Calculated properties

According to r2SCAN, the (021) facet of Zr2Lu2O7 in C2/m, No. 12 has a surface energy of 1.22 J/m².

At the r2SCAN level, the (001) facet of Zr3Sc7Cs3S15 in Cm, No. 8 shows a surface energy of 0.29 J/m².

According to r2SCAN, the (0001) facet of Pd2W4C3 in P63/mmc, No. 194 has a surface energy of 1.58 J/m².

At the r2SCAN level, the (111) facet of Ti3Sr4GeO12 in P4/mmm, No. 123 (remark: may be polar) shows a surface energy of 2.15 J/m².

According to derived from HSE06, and from the study of doping limits (r²SCAN, against HSE06's band edges), Zn3Si2P2Se4 in I-42d, No. 122 has a span between the two doping limits of 1.39 eV.

At the r²SCAN+rVV10 level, Sn3O2F2 in Pbcn, No. 60 (remark: with spin-orbit coupling) shows an energy above competing phases of 41 meV/atom.

At the r²SCAN with the RPA's correction level, Al2Ru3Si in Cmmm, No. 65 shows a mean energy of a set of vacancies with the RPA's correction of 2.17 eV.

At the r2SCAN level, the (101) surface of Na3AuO3 in P42/mnm shows a surface energy of 0.57 J/m².

According to r2SCAN, Pt4Co5Mn in C2, No. 5 has a density of 14.22 g/cm³, an energy above competing phases of 78 meV/atom, a cohesive energy of 5.15 eV/atom and a states at Fermi level of 0.51 per eV per atom.

At the r2SCAN level, MnLiSe2 in I-42d, No. 122 shows a largest atomic moment of 3.84 μB, a magnetisation of 0.49 T, a size of the spin polarisation at Fermi level of 100 % and a lead of parallel spins over the best other order of 80 meV per magnetic atom.

At the r²SCAN+rVV10 level, NH4Tl3Ge4Cl12 in P1, No. 1 shows a volume of 24.0 Å³ per atom.

At the r²SCAN+rVV10 level, SbAsO5 in C2, No. 5 shows a density-of-states mass of the electrons of 0.29 mₑ, a density-of-states mass of the holes of 5.10 mₑ, an electrons' least distance to the next band, among the states near their edge of 2.95 eV, an electron mass in the lightest direction of 0.28 mₑ, an electron mass in the heaviest direction of 0.32 mₑ and a distance from the electrons' edge to the other spin's of 0.00 eV.

According to HSE06, CsPbF3 (cesium lead fluoride) in R-3, No. 148 has a volume of 25.1 Å³ per atom. Experiment gives CsPbF3 (Pm-3m) a volume of 21.77 Å³/atom (diffraction).

According to r²SCAN+rVV10, MgRbAs in P4/nmm, No. 129 has an energy of formation of -0.84 eV per atom.

According to HSE06, VSbO4 (vanadium antimonate) in C2/c, No. 15 has a calculated band gap of 2.91 eV.

According to r2SCAN, Pd6K2Si in Fm-3m, No. 225 has an energy of formation of -0.17 eV per atom.